Calculated properties

crystal	symmetry	system	theory	remark	result	measured
SnGeC2	P3m1	Ga substituting for Ge (site 2 of 2), 1 in 8	MACE-MPA-0 (machine-learned potential)	-	substitution energy 0.23 eV	-
AlN	R3m, rhombohedral	+2.25% biaxial strain in the (111) plane	r2SCAN	-	theoretical widest gap near the Fermi level 3.721 eV; theoretical gap between filled and empty levels 3.721 eV	unstrained AlN (hexagonal, P63mc): band gap = 6.28 eV (0 K)
AlBN₂	Cm, monoclinic	(0 1 0) slab, d_slab = 6.7 Å	HSE06@PBE	-	theoretical smallest direct gap 3.320 eV	-
TiVSe₂Te₂	Pm, monoclinic	-	SevenNet-l3i5 (machine-learned potential)	doubtful: it includes the strain energy of another functional's geometry	formation energy -0.70 eV per atom	-
In₅GaAs₆	Amm2, orthorhombic	V(In)× defect (next to 6 As), supercell size: 24 atoms	r2SCAN	-	density of states within about 0.4 eV of the Fermi level 0.314 states/eV per atom	-
Si4C3Ge	Amm2	Ga substituting for Si (next to 4 C), 1 in 16	LDA	doubtful: it includes the strain energy of another functional's geometry	substitution energy -0.49 eV	-
SnGe₃	R3m, rhombohedral	(112̄0) slab, 8.3 Å slab, dangling bonds saturated with H	PBEsol	-	ionization potential 4.45 eV	-
AgGa2	P4/mmm	neutral H interstitial, 24-atom cell, Ga-rich	PBE	-	formation energy 0.82 eV	-
C₇Si	P3m1, trigonal	(112̄0) slab, d_slab = 4.0 Å	non-SCC DFTB+LJ (tight binding)	-	theoretical band gap 0.66 eV	-
Sc₂Zn₂InGaO₈	Cm, monoclinic	-	r2SCAN	-	mean electron effective mass 0.29 electron masses	-
SnPtS₂Se₂	P2/m, monoclinic	-	PET-OMat-S+D3(BJ) (machine-learned potential)	-	volume 21.4 Å³ per atom	-
orthorhombic GeSe	-	-	HSE06@PBE	-	theoretical band gap 1.15 eV	band gap = 1.0 eV (single crystal, optical absorption)
TiSnS4	P-3m1	neutral S-on-Sn antisite, 24-atom cell	PBE+D3(BJ)	-	mean outward shift of the defect site's first shell of neighbours -0.099 Å; largest shift of a host atom 0.102 Å	-
TaNb₂	Fmmm, orthorhombic	(0 0 1) slab, d_slab = 14.0 Å	LDA (VWN)	doubtful: it includes the strain energy of another functional's geometry	surface energy 2.34 J/m²	-
NiCr₂Te₄	C2/m, monoclinic	-	MACE-MPA-0 (machine-learned potential)	-	bulk modulus 60 GPa	-
FeCoNi	-	(100) film, t_film ≈ 12 Å, surface ∥ parent {0001}_hex	PBEsol	-	net magnetic moment 1.40 μB per atom	-
θ-Al₂O₃	-	(1 0 0) slab, d_slab = 17.2 Å	rigid-ion Morse (force field)	-	surface energy 1.73 J/m²	Al2O3 (phase not stated): mean surface energy = 0.905 J/m² (face)
TaMoS₄	C2/m, monoclinic	sheet, 2L	PBE+D3(BJ)	-	density of states within about 0.2 eV of the Fermi level 0.465 states/eV per atom	-
zinc-blende CdTe	F4̄3m, cubic	(1 1 0) slab, d_slab = 11.7 Å	RPBE	-	electron affinity 3.85 eV	CdTe (zinc blende, F-43m): electron affinity = 4.28 eV (300 K)
Y₂AlN₃	R3, rhombohedral	V(N)× defect (next to 1 Al and 3 Y), supercell size: 24 atoms, reference: pure elements	MACE-MPA-0 (machine-learned potential)	doubtful: it relaxed to a cell whose proportions differ from the given one's by over 8%	formation energy 3.43 eV	-
Sn2SSe	P21/m	sheet, 2 layers	PBE+rVV10L	-	electron affinity 3.70 eV	-
ceria (CeO₂)	Fm3̄m, cubic	(1 1 1) slab, d_slab = 9.5 Å	MACE-MPA-0 (machine-learned potential)	-	surface energy 0.58 J/m²	CeO2 (Fm-3m): mean surface energy = 1.16 J/m² (surface enthalpy, anhydrous surface, averaged over facets, calorimetry on nanoparticles)
rock-salt AgCl	Fm-3m	(001) surface, 8.4 Å film	PBE+D3	-	electron affinity 4.44 eV	AgCl (Fm-3m): electron affinity = 3 eV
YScTa₂O₈	P2, monoclinic	Yᵢ× defect, supercell size: 24 atoms, reference: pure elements	PBEsol	doubtful	formation energy 2.72 eV	-
VCoSi	F4̄3m, cubic	neutral antisite vanadium on the Co sublattice, supercell size: 24 atoms, reference: pure elements	SevenNet-l3i5 (machine-learned potential)	-	formation energy 2.07 eV	-
BiSb	R3m, rhombohedral	(112̄0) slab, d_slab = 4.5 Å	PBE	doubtful: the gap is so narrow that the bands may be crossed or inverted	theoretical band gap 0.07 eV	-
Ga₆TeSe₅	Cm, monoclinic	Te(Se)× defect (site 5 of 5), supercell size: 36 atoms	HSE06@PBE	-	theoretical widest gap near the Fermi level 1.319 eV; theoretical gap between filled and empty levels 1.319 eV	-
LuTiO₃Cl	C2/m, monoclinic	(1 0 0) slab, d_slab = 9.5 Å	PBE	-	ionization potential 6.16 eV	-
GeSi₅N₈	I4̄, tetragonal	Nᵢ× defect, supercell size: 28 atoms	LAK	-	net spin moment of the cell 1 μB; largest spin moment on one atom 0.380 μB	-
MgZn₂Te₃	P3m1, trigonal	(112̄0) slab, d_slab = 8.7 Å	PBEsol	-	surface energy 0.32 J/m²	-
YAgMg	P31m	neutral Y vacancy, 27-atom cell, from the pure elements	r2SCAN	-	formation energy 0.62 eV	-
MgCd2SeTe2	P3m1	(11-20) surface, 6.8 Å film	HSE06@PBE	-	theoretical smallest direct gap 2.449 eV	-